Simulation summary

We ran DFT (PBEsol) on NiMnZr8 (space group C2/m, No. 12) (under uniaxial strain of +0.75% in the [010] direction) and found that its volume per atom is 19.6 Å^3/atom.

We ran DFT (PBEsol) on SnTi3 (space group Pm-3m, No. 221) and found that its volume per atom is 17.4 Å^3/atom.

When SrHfN2O8 (space group P-3) is calculated with DD-r2SCANH, the computed electronic band gap is 7.18 eV.

When VPt2Ge (space group I4/mmm) (on the lattice of VNi2Ge) is calculated with DFT (PBEsol), the mean density of states in a window of roughly ±0.2 eV centred on EF is 0.637 states/eV per atom, the average electron speed at the Fermi level is 3.728 10⁵ m/s, the electron spin polarization in an energy window around EF is 18.73 % and the maximum site-projected spin moment is 0.993 μ_B.

We ran PBEsol+DMFT on CoCr3 (space group Pm-3n, No. 223) and found that its largest lasting magnetic moment of any d shell in the paramagnetic regime is 0.357 μ_B, its largest instantaneous d-shell magnetic moment is 1.992 μ_B and its effective mass enhancement is 1.469.

We ran hybrid DFT (HSE06) on VTlF8 (space group Amm2, No. 38) and found that its computed minimum vertical band gap is 4.191 eV and its median optical excitation energy is 8.581 eV.

We ran DFT (PBEsol) on Hg8S3O2SeTe2 (space group Pmm2, No. 25) and found that its enthalpy of formation is -0.12 eV per atom.

When Zn5MgSe2Te4 (space group P3m1, No. 156) (under uniaxial strain of +0.75% in the [1-100] direction) is calculated with hybrid DFT (HSE06), the volume per atom is 27.8 Å^3/atom.

When C12H30I4N2 (space group C2/m) (at 3 GPa) is calculated with DFT (r2SCAN), the εs is 6.3.

We ran hybrid DFT (HSE06) on CuRuCa2O6 (space group R3, No. 146) (remark: doubtful) and found that its magnetic moment is 0.10 μ_B/atom.

We ran rVV10 on C6H4ClAs3 (space group P-1, No. 2) (remark: doubtful) and found that its orientationally averaged effective hole mass (harmonic average) is 0.658 m0.

We ran HSE06+BSE on SbGaO3 (space group Pnma, No. 62) and found that its median optical excitation energy is 6.112 eV.

We ran DFT (r2SCAN) on LaCdSrBaTe4 (space group P2/m, No. 10) and found that its volume per atom is 36.4 Å^3/atom.

When SnCa6Sr6Si5 (space group P-6, No. 174) is calculated with hybrid DFT (HSE06), the computed electronic band gap is 0.37 eV.

We ran SevenNet-l3i5 (machine-learned potential) on NiCoCeP2 (space group P4/nmm, No. 129) (remark: without LO-TO splitting) and found that its top zone-centre optical mode is 342 cm^-1.

When NiMgC2O6 (space group R-3, No. 148) is calculated with DFT (r2SCAN), the enthalpy of formation is -1.84 eV per atom.

We ran DFT (r2SCAN) on Ni2LuSi3 (space group I4/mmm, No. 139) and found that its volume per atom is 14.6 Å^3/atom.

When Al5Ni3IrRu (space group P4mm, No. 99) (ε_biax = +1% in the (001) plane) is calculated with DFT (r2SCAN), the mean density of states in a window of roughly ±0.2 eV centred on EF is 0.400 states/eV per atom and the average in-plane stress (σxx + σyy)/2 (tensile > 0) is 1.787 GPa.

We ran hybrid DFT (HSE06) on FeKO3 (space group R-3, No. 148) (remark: doubtful) and found that its orientationally averaged effective hole mass (harmonic average) is 2.143 m0.

When Cs2WO3 (space group P-62c) is calculated with DFT (PBEsol), the D_calc is 4.930 g/cm3, the mean nearest-neighbor separation is 2.213 Å, the lattice parameter a is 6.853 Å, the unit cell dimension c is 8.242 Å and the W-site bond length averaged over the 3 nearest neighbours is 1.786 Å.

When hexagonal La2O3 is calculated with GW (G0W0 from PBE), the computed electronic band gap is 5.66 eV. Experiment gives it a band gap of 5.5 eV.

When S (space group I4/mmm, No. 139) is calculated with sX-LDA, the volume per atom is 21.0 Å^3/atom. Experimentally, S (Fddd) has a volume of 25.76 Å³/atom (298 K, diffraction).

We ran MS1 on AuSc2 (space group I4/mmm, No. 139) and found that its mean density of states in a window of roughly ±0.2 eV centred on EF is 1.629 states/eV per atom and its average electron speed at the Fermi level is 2.452 10⁵ m/s.

We ran HSE06@PBE on KCNSe (space group Pbcm, No. 57) and found that its computed minimum vertical band gap is 4.740 eV.

We ran DFT (LDA) on CrFeIr2 (space group Pmmm) (+1% biaxial strain in the (001) plane) and found that its mean density of states in a window of roughly ±0.2 eV centred on EF is 1.116 states/eV per atom, its average electron speed at the Fermi level is 3.383 10⁵ m/s, its electron spin polarization in an energy window around EF is 3.43 %, its maximum site-projected spin moment is 1.759 μ_B, its magnetocrystalline anisotropy K per atom (K > 0 for an easy axis) is -0.185 meV/atom and its K_MCA (> 0 for an easy axis) is -2.380 MJ/m³.

We ran Tersoff (force field) on Ge7Si (space group P-4m2, No. 115) (-2.4% equibiaxial strain in (001), other strain components zero) and found that its energy difference ΔE with respect to the unstrained lattice is 15.83 meV/atom and its average in-plane stress (σxx + σyy)/2 (tensile > 0) is -4.998 GPa.

We ran DFT (PBEsol) on LiMnBiO (space group Pmma) and found that its computed electronic band gap is 0.00 eV.

We ran CAM-B3LYP on WPbCu6S8 (space group F-43m, No. 216) (lattice parameters set to Cu6PbWSe8 values) and found that its computed minimum vertical band gap is 2.740 eV.

When Mo3Pt3Co2 (space group Pmm2) (+1.5% shear strain between [001] and [100]) is calculated with EAM (force field), the energy difference ΔE with respect to the unstrained lattice is -0.288 meV/atom and the shear stress σs is -0.499 GPa.

We ran AK13 on ScY3O6 (space group R3, No. 146) and found that its computed electronic band gap is 5.35 eV.

We ran r2SCAN+D3(BJ) on MgSn5O6 (space group P4mm) (-1% biaxial strain in the (001) plane) and found that its orientationally averaged effective hole mass (harmonic average) is 1.226 m0, its energy difference ΔE with respect to the unstrained lattice is 2.338 meV/atom and its average in-plane stress (σxx + σyy)/2 (tensile > 0) is -2.010 GPa.

We ran DFT (r2SCAN) on TiAl3-type InPd3 (+3.6% shear deformation between [100] and [001]) and found that its mean density of states in a window of roughly ±0.2 eV centred on EF is 0.381 states/eV per atom, its average electron speed at the Fermi level is 6.818 10⁵ m/s, its energy difference ΔE with respect to the unstrained lattice is 5.232 meV/atom and its shear stress σs is 2.888 GPa.